{"formula": "CoSb2O4", "sg": "P42/m", "xc": "r2SCAN+U", "pressure coefficient of the highest-frequency mode [cm-1/GPa]": 6.2, "mode Grüneisen parameter of the highest-frequency phonon": 0.49, "lowest Grüneisen parameter among modes from 50 cm-1 upward": -3.2, "modulus of volume elasticity [GPa]": 58}
{"formula": "L12 trititanium aluminide", "sg": "Pm-3m, #221", "experiment": "Ti3Al (P63/mmc): bulk modulus 113 GPa", "xc": "r²SCAN", "pressure coefficient of the highest-frequency mode [cm-1/GPa]": 4.4, "mode Grüneisen parameter of the highest-frequency phonon": 1.60, "lowest Grüneisen parameter among modes from 50 cm-1 upward": 1.31, "modulus of volume elasticity [GPa]": 108}
{"formula": "Cu4 In1 Mg1", "sg": "F-43m, #216", "xc": "r²SCAN", "pressure coefficient of the highest-frequency mode [cm-1/GPa]": 6.0, "mode Grüneisen parameter of the highest-frequency phonon": 2.21, "lowest Grüneisen parameter among modes from 50 cm-1 upward": 0.9, "modulus of volume elasticity [GPa]": 113}
{"formula": "tetragonal BaNi2P4", "xc": "r²SCAN", "pressure coefficient of the highest-frequency mode [cm-1/GPa]": 8.9, "mode Grüneisen parameter of the highest-frequency phonon": 2.09, "lowest Grüneisen parameter among modes from 50 cm-1 upward": -0.5, "modulus of volume elasticity [GPa]": 107}
{"formula": "orthorhombic MnFeP", "sg": "Pnma", "xc": "r²SCAN", "pressure coefficient of the highest-frequency mode [cm-1/GPa]": 3.9, "mode Grüneisen parameter of the highest-frequency phonon": 1.63, "lowest Grüneisen parameter among modes from 50 cm-1 upward": 0.76, "modulus of volume elasticity [GPa]": 181}
{"formula": "lead metavanadate (PbV2O6)", "sg": "C2/m, #12", "experiment": "PbV2O6 (Pnma): bulk modulus 86.1 GPa (synchrotron powder X-ray diffraction under pressure in neon)", "xc": "r2SCAN+rVV10", "pressure coefficient of the highest-frequency mode [cm-1/GPa]": 2.1, "mode Grüneisen parameter of the highest-frequency phonon": 0.08, "lowest Grüneisen parameter among modes from 50 cm-1 upward": -0.12, "modulus of volume elasticity [GPa]": 36}
{"formula": "magnesium metaborate (MgB2O4)", "sg": "C2/c, #15", "xc": "r²SCAN", "pressure coefficient of the highest-frequency mode [cm-1/GPa]": 3.8, "mode Grüneisen parameter of the highest-frequency phonon": 0.53, "lowest Grüneisen parameter among modes from 50 cm-1 upward": 0.25, "modulus of volume elasticity [GPa]": 157}
{"formula": "δ-Ni2Al3", "xc": "r²SCAN", "pressure coefficient of the highest-frequency mode [cm-1/GPa]": 4.4, "mode Grüneisen parameter of the highest-frequency phonon": 1.66, "lowest Grüneisen parameter among modes from 50 cm-1 upward": 1.11, "modulus of volume elasticity [GPa]": 145}
{"formula": "Al10 Ba3 O20 Pd1", "sg": "C2/m, #12", "xc": "r²SCAN", "pressure coefficient of the highest-frequency mode [cm-1/GPa]": 5.3, "mode Grüneisen parameter of the highest-frequency phonon": 0.75, "lowest Grüneisen parameter among modes from 50 cm-1 upward": -0.2, "modulus of volume elasticity [GPa]": 132}
{"formula": "Ru4 Sn6 Y1", "sg": "I-42m, #121", "xc": "r²SCAN", "pressure coefficient of the highest-frequency mode [cm-1/GPa]": 4.2, "mode Grüneisen parameter of the highest-frequency phonon": 2.10, "lowest Grüneisen parameter among modes from 50 cm-1 upward": 0.9, "modulus of volume elasticity [GPa]": 131}
{"formula": "Nb1 P1 Zr1", "sg": "Pnma, #62", "xc": "r²SCAN", "pressure coefficient of the highest-frequency mode [cm-1/GPa]": 3.8, "mode Grüneisen parameter of the highest-frequency phonon": 1.77, "lowest Grüneisen parameter among modes from 50 cm-1 upward": 1.2, "modulus of volume elasticity [GPa]": 180}